HSE03 gives Ru3Ni in #44 a lowest ω_opt(Γ) (< 0 if imaginary) of 151.9 1/cm.

PET-OMat-S (machine-learned potential) gives Nb6FeSn2 in #189 (remark: without LO-TO splitting) a highest Γ-point phonon frequency of 233 1/cm.

HSE06 gives Cu3GaTe4 in #121 (constrained to the Ag3GaTe4 lattice) a calculated band gap Eg of 0.00 eV.

rVV10 gives CS2 in P42/mnm (at 6 GPa) (remark: without LO-TO splitting) a highest Γ-point phonon frequency of 1489 1/cm. As measured, CS2 (Cmce) at ambient pressure has a highest zone-centre phonon of 1530 cm⁻¹ (ATR infrared).

HSE06 predicts that LuAg4 in #87 has a C33 of 101.1 GPa, a C44 of 54.19 GPa, a Hill-averaged Poisson ratio of 0.335, a polycrystalline longitudinal sound velocity of 3.478 km/s, a transverse elastic wave velocity in the polycrystal of 1.732 km/s and a Debye temperature derived from elastic moduli of 216.3 K.

r²SCAN gives Hf5ZrSn2Ge in #38 (+2.4% strain along [010], no Poisson relaxation) an average nearest-neighbor distance of 2.852 Å, a minimum distance from Zr to its nearest neighbors of 2.706 Å and a longest Zr–neighbour distance in the first coordination sphere of 3.320 Å.

HSE06 gives BaSnF6 in Fm-3m (-0.8% biaxial strain in the (111) plane) a unit-cell parameter a of 9.109 Å, a mass per unit volume of 3.253 g/cm³, an average nearest-neighbor distance of 2.050 Å, a minimum distance from Sn to its nearest neighbors of 1.974 Å, a longest Sn–neighbour distance in the first coordination sphere of 1.974 Å and a lattice strain Δd/d0 of the (111) planes of 1.247 %.

HSE06 predicts that Ga2GeO5 in #15 has a calculated band gap Eg of 3.40 eV.